According to PBEsol, the (100) face of orthorhombic CsAlCl₄ (#62) (t_film = 11.6 Å) has a calculated band gap of 5.39 eV. At the HSE06 level, a (100)-oriented slab of CaPtAl (around 7 Å in thickness) shows a work function of 4.22 eV. According to HSE06, scheelite-type CaMoO₄ has a calculated widest gap near the Fermi level of 5.048 eV and a calculated gap between filled and empty levels of 5.048 eV. In experiments on it, the band gap is 4.5 eV (tetragonal scheelite, single crystal, optical absorption). According to r2SCAN, hexagonal CaNiPd₃Ga₆ (#187) has a volume of 16.3 Å³/atom. According to PBEsol, a sheet of Sb4STe5 has a calculated widest gap near the Fermi level of 0.677 eV and a calculated gap between filled and empty levels of 0.677 eV. At the DSH level, InGaAl4P2Sb4 (Cm) shows a calculated band gap of 1.43 eV. According to SOGGA11, orthorhombic Y₃Pt₂Si₃ (#63) has a density of states within about 0.4 eV of the Fermi level of 0.353 states/eV per atom. At the revTPSS level, the (111) surface of Rb2ReBr6 (Fm-3m) (12.1 Å film) (remark: not the ground state; doubtful: it includes the strain energy of another functional's geometry) shows a surface energy of 0.04 J/m2. According to r2SCAN, tetragonal HfAuAg (#123) has a formation energy of -0.31 eV/atom. At the PBEsol level, a neutral Zr-on-Ga antisite defect (Zr_Ga) in hexagonal Zr₄GaSnN₂ (#187) (32-atom simulation cell) shows a density of states within about 0.4 eV of the Fermi level of 0.461 states/eV per atom. According to HSE06, a (100)-oriented slab of WPt₂Ni (t_film ≈ 10 Å, surface ∥ parent {110}_tet, Mn replacing the outermost Ni) has a magnetic moment of 0.35 μB/atom. According to r²SCAN+D3(BJ), the (010) face of orthorhombic Y₆Rh₅Pd (#65) (t_film = 21.5 Å) has a surface energy of 1.64 J/m2. According to r2SCAN, orthorhombic CsCaAt₃ (#63) has a formation energy of -1.87 eV/atom. According to r2SCAN, a neutral Hf-on-vanadium antisite defect (Hf_V) in a sheet of HfTiV₂Se₈ (36-atom simulation cell) has a density of states within about 0.4 eV of the Fermi level of 0.357 states/eV per atom. According to LDA, a Pt dopant on an Ag site (Pt_Ag) in tetragonal AgHg₂AlTe₄ (#121) (1/4 substitution) (remark: doubtful: it includes the strain energy of another functional's geometry) has a substitution energy of 0.76 eV. According to HSE06, a La dopant on a Sr site (La_Sr) in rhombohedral SrPd₂Al (#166) (1/8 substitution) has a density of states within about 0.4 eV of the Fermi level of 0.386 states/eV per atom. At the HSE06 level, the (010) face of monoclinic Ti₂Nb₃N₅ (#12) (t_film = 4.3 Å) (remark: doubtful) shows a density of states within about 0.2 eV of the Fermi level of 0.387 states/eV per atom. According to PBEsol, A15 Fe (Pm-3n) has a density of states within about 0.2 eV of the Fermi level of 1.212 states/eV per atom, a spin polarisation near the Fermi level of 55.96 % and a largest spin moment on one atom of 2.131 μB. Experiment gives Fe (γ (fcc)) an ordered moment of 0.7 μB (for Fe, precipitates in fcc copper, 1.5-4.6 K, neutron diffraction). At the PBEsol level, a neutral Mo vacancy in RbInMo2O8 (P-3m1) (36-atom cell) shows a net spin moment of the cell of 6 μB and a largest spin moment on one atom of 1.608 μB. According to HSE06, a Co dopant on an In site (Co_In) in CuAu-ordered CuInS₂ (#115) (1/8 substitution) has a calculated widest gap near the Fermi level of 1.159 eV, a calculated gap between filled and empty levels of 0.000 eV and a largest spin moment on one atom of 2.474 μB. Experiment gives undoped CuInS2 (chalcopyrite, I-42d) a band gap of 1.53 eV. At the r2SCAN level, Zn substituting for Cu (site 2 of 2) in Cu3SbTe4 (I-42m) (1 in 12) shows a density of states within about 0.4 eV of the Fermi level of 0.359 states/eV per atom. At the BEEF-vdW level, a neutral Ca-on-Pd antisite defect (Ca_Pd) (site 2 of 3) in tetragonal Ca₂Pd₄InSb₃ (#115) (30-atom simulation cell) shows a density of states within about 0.4 eV of the Fermi level of 0.447 states/eV per atom. At the v2-sregTM level, the (11-20) surface of TiMoAlC (P63mc) (7.5 Å film) shows a work function of 3.72 eV. At the PBEsol level, neutral interstitial H (Hᵢ) in monoclinic ZrAl₃ (#12) (32-atom simulation cell) (remark: doubtful: it relaxed to a cell whose proportions differ from the given one's by over 8%) shows a density of states within about 0.4 eV of the Fermi level of 0.263 states/eV per atom.